* C₄H₆Cl₁₀Ge₄ (space group P-1, No. 2): HSE06+D3 volume per atom 20.7 Å3/atom
* monoclinic Cu₂SiS₃: r²SCAN+D3(BJ)-ATM volume per atom 17.2 Å3/atom
* Cs2RbCoO6 (space group Fm-3m): DFT-r2SCAN (remark: doubtful) volume per atom 19.1 Å3/atom
* Sr2Pt4AgP3 (space group P-4m2): DFT-r2SCAN volume per atom 18.8 Å3/atom
* Bi₂MgTe₄ (space group R-3m, No. 166): r²SCAN+rVV10 volume per atom 32.6 Å3/atom
* CoSn4 (space group P4/nbm), +0.5% biaxial strain in the (001) plane: HISS volume per atom 21.9 Å3/atom
* Ru8Cu (space group I4/mmm): DFT-r2SCAN volume per atom 13.4 Å3/atom
* CuCaAs (space group P4/nmm, No. 129): rMS-RPBEl volume per atom 19.9 Å3/atom
* NiMoB₂ (space group Pnma, No. 62): SevenNet-l3i5 (machine-learned potential) (remark: doubtful: it relaxed to a cell whose proportions differ from the given one's by over 8%) volume per atom 9.4 Å3/atom
* BiPTe₂S₄ (space group P1, No. 1), under 2 GPa: DFT-PBEsol volume per atom 24.5 Å3/atom
* ramsdellite TiO₂ (space group Pnma, No. 62), (100)-plane biaxial strain: -1%: DFT-r2SCAN volume per atom 11.2 Å3/atom [experiment: unstrained TiO2 (Pnma): volume 11.43 Å³/atom (diffraction)]
* TiSe2 (space group P63mc), at 4 GPa: r²SCAN+D3(BJ) volume per atom 20.3 Å3/atom [experiment: TiSe2 (P-3m1) at ambient pressure: volume 21.80 Å³/atom (diffraction)]
* CrLiCs₂H₆ (space group P-3m1, No. 164), (10-11)-layered antiferromagnetic order: SOGGA volume per atom 16.1 Å3/atom
* Ga₂Si₂O₇ (space group C2/m, No. 12): PET-OMat-S (machine-learned potential) volume per atom 10.8 Å3/atom
* Zn₈S₅Se₂Te (space group P3m1, No. 156), (0001)-plane biaxial strain: -0.75%: DFT-PBEsol volume per atom 20.7 Å3/atom
* Hg₂Pb₄Se₅Te (space group P-3m1, No. 164): vdW-DF3-opt2 volume per atom 28.0 Å3/atom
* Al₃Co₂Ta (space group P4/mmm, No. 123): DFT (LDA) volume per atom 12.6 Å3/atom
* Pb₃AsO₄F₃ (space group P1, No. 1): SevenNet-0 (machine-learned potential) volume per atom 20.4 Å3/atom
* FeB₄ (space group Pnnm, No. 58), [010] axis strained uniaxially by +3%: DFT-PBEsol volume per atom 7.1 Å3/atom [experiment: unstrained FeB4 (Pnnm): volume 7.28 Å³/atom (diffraction)]
* RhFeMnGe (space group F-43m, No. 216): HISS (remark: doubtful) volume per atom 13.6 Å3/atom
* PdAg (space group Fd-3m): DFT-PBEsol volume per atom 15.5 Å3/atom
* VHf₂S₆ (space group R-3, No. 148), (0001)-plane biaxial strain: -3%: rev-vdW-DF2 volume per atom 19.4 Å3/atom
* CaNiO3 (space group P63mc): DFT-r2SCAN volume per atom 11.2 Å3/atom
* Al₈Au (space group I4/mmm, No. 139), (100)-plane biaxial strain: -1.5%: MACE-MPA-0 (machine-learned potential) volume per atom 16.3 Å3/atom